Simulation summary

compound & symmetry & system & measured & functional & remark & result \\
\hline
BaRh2Sn & P63/mmc & -3% biaxial strain in the (10-10) plane, other dimensions held & - & PBEsol & doubtful & density of states within about 0.2 eV of the Fermi level 0.463 states/eV per atom \\
PbIn2Se2Te2 & I-4m2 & - & - & WC & doubtful: the average over energy may be far from the value at the Fermi level itself, and can even change the other way & density of states within about 0.2 eV of the Fermi level 0.394 states/eV per atom \\
CuInO & Cmme, orthorhombic & under 2.5 GPa & - & r2SCAN & - & density of states within about 0.2 eV of the Fermi level 0.117 states/eV per atom \\
HfMnSb & P4/nmm, tetragonal & - & - & LDA & - & density of states within about 0.2 eV of the Fermi level 0.565 states/eV per atom \\
Zr2PdSi2 & Immm & at 6 GPa & - & LDA & - & density of states within about 0.2 eV of the Fermi level 0.623 states/eV per atom \\
LaNi$_2$Ru$_3$ & P6/mmm, hexagonal & - & - & LDA+SOC & - & density of states within about 0.2 eV of the Fermi level 1.159 states/eV per atom \\
Cu$_2$P$_2$U & P-3m1, trigonal & +0.75% equibiaxial strain in (10-10) & unstrained Cu2P2U (P-3m1): ordered moment = 2 μB (for U) & HSE06 & - & density of states within about 0.2 eV of the Fermi level 0.025 states/eV per atom; spin polarisation near the Fermi level 99.19 %; largest spin moment on one atom 1.848 μB \\
AlSr$_3$ & P4/mmm, tetragonal & - & - & TM & - & density of states within about 0.2 eV of the Fermi level 0.977 states/eV per atom; mean Fermi velocity 3.236 10⁵ m/s \\
Bi$_2$CaHg$_2$Na$_2$ & R-3m, rhombohedral & - & - & HSE06 & - & density of states within about 0.2 eV of the Fermi level 0.290 states/eV per atom \\
Fe$_6$GaMg & P4/mmm, tetragonal & - & - & r2SCAN & - & density of states within about 0.2 eV of the Fermi level 0.493 states/eV per atom; spin polarisation near the Fermi level -58.01 %; shear modulus (Hill average) 48.38 GPa; Young's modulus (Hill average) 130.9 GPa; elastic constant C11 159.9 GPa; elastic constant C12 143.5 GPa \\
Al$_5$Cu$_2$Ni$_2$Pt & P4mm, tetragonal & - & - & PBEsol & - & density of states within about 0.2 eV of the Fermi level 0.313 states/eV per atom; shear modulus (Hill average) 52.83 GPa; Young's modulus (Hill average) 142.7 GPa; elastic constant C11 196.0 GPa; elastic constant C12 125.8 GPa; elastic constant C13 153.1 GPa \\
ordered Sn$_{0.6}$Si$_{0.1}$Ge$_{0.3}$ & Imm2, orthorhombic & under 1 GPa & - & PBEsol & - & density of states within about 0.2 eV of the Fermi level 0.107 states/eV per atom \\
Ga$_2$Np & Fd-3m, cubic & - & Ga2Np (P6/mmm): ordered moment = 2.39 μB (for Np, Mössbauer spectroscopy and magnetization) & HSE06 & - & density of states within about 0.2 eV of the Fermi level 0.382 states/eV per atom; spin polarisation near the Fermi level -10.17 %; largest spin moment on one atom 3.839 μB \\
Pt7Pd & Fm-3m & +2.25% biaxial strain in the (001) plane & - & PBEsol & - & density of states within about 0.2 eV of the Fermi level 1.864 states/eV per atom; energy relative to the unstrained cell 10.69 meV/atom; mean in-plane stress, positive in tension 4.604 GPa \\
Se$_2$Sn$_3$Te$_4$ & P-6m2, hexagonal & at the lattice parameters of Mo$_3$Se$_2$Te$_4$ & - & r²SCAN+rVV10 & - & density of states within about 0.2 eV of the Fermi level 0.575 states/eV per atom \\
CoCu4In & F-43m & - & - & LDA & - & density of states within about 0.2 eV of the Fermi level 0.777 states/eV per atom; spin polarisation near the Fermi level -46.81 %; largest spin moment on one atom 0.956 μB \\
Si2Ge3C & Cm & - & - & AM05 & - & density of states within about 0.2 eV of the Fermi level 0.077 states/eV per atom \\
A15 SnV$_3$ & Pm-3n, cubic & -1% equibiaxial strain in (111) & - & r²SCAN-L & doubtful: the average over energy may be far from the value at the Fermi level itself, and can even change the other way & density of states within about 0.2 eV of the Fermi level 1.498 states/eV per atom \\
C$_2$CrN$_2$Ti$_3$ & P3m1, trigonal & - & - & r²SCAN+rVV10 & - & density of states within about 0.2 eV of the Fermi level 0.592 states/eV per atom \\
CrS$_4$Se$_2$V$_2$ & P3m1, trigonal & +2.25% equibiaxial strain in (0001) & - & r²SCAN-L & - & density of states within about 0.2 eV of the Fermi level 0.317 states/eV per atom; spin polarisation near the Fermi level -54.77 %; largest spin moment on one atom 0.931 μB \\
C$_2$Ge$_2$Pb & Ima2, orthorhombic & - & - & PBEsol & - & density of states within about 0.2 eV of the Fermi level 0.341 states/eV per atom \\
PtZn$_3$ & I4/mmm, tetragonal & - & - & BLYP & - & density of states within about 0.2 eV of the Fermi level 0.244 states/eV per atom; mean Fermi velocity 9.956 10⁵ m/s \\
AuBiSn & C2, monoclinic & - & - & r²SCAN+D3(BJ) & - & density of states within about 0.2 eV of the Fermi level 0.434 states/eV per atom \\
Rh7Ag & Fm-3m & +2.4% biaxial strain in the (001) plane, other dimensions held & - & vdW-DF3-opt2 & - & density of states within about 0.2 eV of the Fermi level 1.726 states/eV per atom; energy relative to the unstrained cell 25.83 meV/atom; mean in-plane stress, positive in tension 11.37 GPa \\